{"formula": "MgN4Ta2Ti", "sg": "Pmma, no. 51", "xc": "r2SCAN", "net moment [μB/atom]": 0.00}
{"formula": "Be3In2O4", "sg": "P-421m", "xc": "r2SCAN", "net moment [μB/atom]": 0.00}
{"formula": "BaF6MgV", "sg": "P2/m, no. 10", "xc": "r2SCAN+U", "density [g/cm³]": 4.18, "energy above competing phases [meV/atom]": 41}
{"formula": "vacancy-ordered double perovskite cesium tin(IV) bromide", "sg": "Fm-3m, no. 225", "xc": "r2SCAN+rVV10", "shear modulus [GPa]": 8, "Young's modulus [GPa]": 21}
{"formula": "CoNiAs", "sg": "Amm2", "xc": "r2SCAN", "shear modulus [GPa]": 52, "Young's modulus [GPa]": 141}
{"formula": "Cu3Ru2", "sg": "I4/mmm, no. 139", "xc": "r2SCAN", "energy of formation [eV/atom]": 0.14}
{"formula": "Cr2GeN", "sg": "Cmcm, no. 63", "xc": "r2SCAN", "largest atomic moment [μB]": 2.28, "magnetisation [T]": 0.00, "size of the spin polarisation at Fermi level [%]": 0.00, "lead of parallel spins over the best other order [meV per magnetic atom]": -122}
{"formula": "beryllia", "sg": "F-43m, no. 216", "xc": "HSE06", "calculated band gap [eV]": 8.69, "experiment": "BeO (wurtzite, P63mc): band gap = 10.6 eV"}
{"formula": "cobalt monocarbide", "sg": "P6_3/mmc, no. 194", "xc": "r2SCAN+rVV10", "volume [Å³/atom]": 7.9}
{"formula": "Bi2GeSe", "sg": "I4/mmm, no. 139", "xc": "r2SCAN+D4", "calculated band gap [eV]": 0.00}
{"formula": "Ba2HfN5Re", "sg": "C2/m, no. 12", "xc": "r2SCAN", "volume [Å³/atom]": 17.5}
{"formula": "NaZnFeO3", "sg": "Cc", "xc": "r2SCAN", "shear modulus [GPa]": 32, "Young's modulus [GPa]": 88}
{"formula": "manganese(II) metasilicate", "sg": "P2_1/c, no. 14", "case": "(010) slab", "xc": "r2SCAN+U", "surface energy [J/m2]": 0.91}
{"formula": "AlFe2Sn", "sg": "P-3m1, no. 164", "xc": "r2SCAN", "density [g/cm³]": 6.60, "energy above competing phases [meV/atom]": 61, "cohesive energy [eV/atom]": 4.15, "states at Fermi level [per eV per atom]": 0.41}
{"formula": "caesium antimony bromide", "sg": "P-3m1, no. 164", "xc": "HSEsol", "net moment [μB/atom]": 0.00}
{"formula": "Ru2ScSi2Sm", "sg": "Pmn2_1, no. 31", "case": "(012) slab", "xc": "r2SCAN", "surface energy [J/m2]": 1.52}